CsAlS2 (C2/c) by r2SCAN+D4 -> V/N 30.6 Å³/atom
NaAlS2 (C2/c, no. 15) by DFT (r2SCAN) -> electron effective mass m* 0.30 m_0
Ta3Cu2 (I4/mmm, no. 139) by hybrid DFT (HSE06) -> formation energy 0.04 eV/atom
BaSrLuAsO6 (F-43m, no. 216) by BLYP -> θ_D from the mean sound velocity 460.5 K
TaNi2 (P6/mmm, no. 191) by DFT (r2SCAN) -> V/N 12.8 Å³/atom; vs observed: TaNi2 (I4/mmm): volume 13.11 Å³/atom (diffraction)
ordered FeSi0.5Ge0.5 (P4/mmm, no. 123) by vdW-DF3-opt1 -> V/N 10.8 Å³/atom
Pt2AgGa2 (P-3m1) by DFT (r2SCAN) -> crystal density 12.34 g/cm3, average nearest-neighbour interatomic distance 2.528 Å, unit-cell edge length a 4.361 Å, c-axis lattice parameter 5.208 Å, average of the 6 shortest interatomic distances from the Ag site 2.730 Å
MgPb3SeTe3 (R3m, no. 160) by DFT (r2SCAN) (remark: without LO-TO splitting) -> highest Γ-point phonon frequency 281 cm-1
Au2HgGeTe4 (I-42m), -0.5% uniaxial strain along [100] by DFT (r2SCAN) -> V/N 31.7 Å³/atom
PdAu3 (Pmm2, no. 25) by PBEsol+DMFT -> computed bandgap energy 0.00 eV
Sn2Ge2SeS2Te (Pm) by DFT-LDA -> reciprocal of the direction-averaged inverse hole effective mass 0.574 m_0
BaMgTe2 (P4/mmm) by hybrid DFT (HSE06) -> computed bandgap energy 0.41 eV